First-principles data

PBEsol predicts that KCuAu$_{2}$S$_{2}$ (space group P2$_{1}$/m, #11) has a static permittivity of 11.1.
PBEsol predicts that CaBeGe (space group P-6m2, #187) has a logarithmic mean energy of the phonons that couple of 21.6 meV, a London penetration depth without defects of 64 nm, a coherence length without defects of 1265 nm, a spread of the superconducting gap over the Fermi surface of 97 % and a product of λ and the phonons' mean square energy of 443 meV².
r2SCAN predicts that indium vanadate (space group I4$_{1}$/a, #88) has an energy of formation of -2.23 eV per atom.
r²SCAN+rVV10 gives CdSb$_{2}$Br$_{2}$ (space group R-3m, #166) a volume of 32.3 Å³ per atom.
r2SCAN gives zinc perrhenate (space group P-3m1, #164) a volume of 16.3 Å³ per atom.
HSE06 gives MgIn2SnP4 (space group P-42m) a theoretical band gap of 1.43 eV.
r²SCAN with independent particles and optB86b-vdW's gap predicts that alpha-arsenic tritelluride (space group C2/m, #12) has an electronic permittivity by independent particles of 48.06 and a spread of the onset of absorption between polarisations of 0.16 eV.
r²SCAN+rVV10 gives CaICl$_{2}$ (space group P2/m, #10) a net moment of 0.00 μB per atom.
r2SCAN gives ScTc (space group Pm-3m, #221) a volume of 16.9 Å³ per atom.
r²SCAN+rVV10 gives KTlO2 (space group R-3m) a volume of 15.5 Å³ per atom.
r2SCAN gives Pb2YTaO6 (space group Fm-3m) a hole mass in the heaviest direction of 1.90 mₑ, a holes' distance to the next band at their edge of 0.04 eV, an electrons' least distance to the next band, among the states near their edge of 1.59 eV and a holes' least distance to the next band, among the states near their edge of 0.00 eV.
a fit to the RPA's screening (on r²SCAN's bands) gives SrLa$_{4}$Ti$_{4}$O$_{15}$ (space group P3c1, #158) an inverse range of the screening of 1.43 Å⁻¹.
r2SCAN gives lutetium borate (space group P6$_{3}$/mmc, #194) a net moment of 0.00 μB per atom.
PBEsol predicts that Cr3Si-type Nb$_{3}$Sb has a resistivity at 300 K of 64.8 μΩ cm. Measurements on Nb3Sb (Pm-3n) find a resistivity of 72 μΩ cm (single crystal, 300 K, four-probe ac).
Boltzmann equation in PET-MAD, on a structure that the potential relaxed and DFT didn't predicts that ZnGa$_{3}$TiN$_{5}$ (space group C222$_{1}$, #20) (temperature: 300) has a mean lattice thermal conductivity at 300 K by the Boltzmann equation in a learned potential of 63.43 W/(m K), a lattice thermal conductivity in its best direction at 300 K by the Boltzmann equation in a learned potential of 67.65 W/(m K), a lattice thermal conductivity in its worst direction at 300 K by the Boltzmann equation in a learned potential of 59.52 W/(m K), a ratio of the best direction's lattice thermal conductivity to the worst's at 300 K by the Boltzmann equation in a learned potential of 1.14, a mean lattice thermal conductivity with one isotope of each element at 300 K by the Boltzmann equation in a learned potential of 68.96 W/(m K) and a mean width of the phonons, as a share of their frequency, at 300 K by the Boltzmann equation in a learned potential of 0.5 %.
r²SCAN+rVV10 gives CsTaO3 (space group R3m) a net moment of 0.00 μB per atom.
HSE06 gives ZrNiGe (space group Pnma, #62) a net moment of 0.00 μB per atom.
HSE06 predicts that LiAlSeS (space group Cc) has an energy of formation of -1.33 eV per atom.
r²SCAN+rVV10 predicts that LiBeCl$_{3}$ (space group C2/m, #12) (gap: HSE06, wavelength: 589, thickness: 500) has a theoretical Kane energy of the transition across the least direct gap of 0.00 eV.
HSE06 gives KSrGeF7 (space group C2) a theoretical least direct gap of 7.57 eV.
r2SCAN gives PbSn$_{2}$GeS$_{4}$ (space group R3m, #160) a density of 5.46 g/cm³, an energy above competing phases of 118 meV/atom and a cohesive energy of 3.51 eV/atom.
PBEsol predicts that BaMg$_{3}$Al$_{2}$ (space group P6/mmm, #191) has a volume of 25.6 Å³ per atom.
r2SCAN gives KNa$_{2}$B$_{3}$O$_{6}$ (space group Cc, #9) an electronic permittivity of 2.35, a lowest optical vibration of 72 cm⁻¹, a highest vibration at Γ, with the longitudinal shift of 1567 cm⁻¹ and a polar coupling factor 1/ε∞ − 1/ε0 of 0.286.
optB86b-vdW gives LiCu (space group R-3m, #166) an energy of formation of 0.00 eV per atom.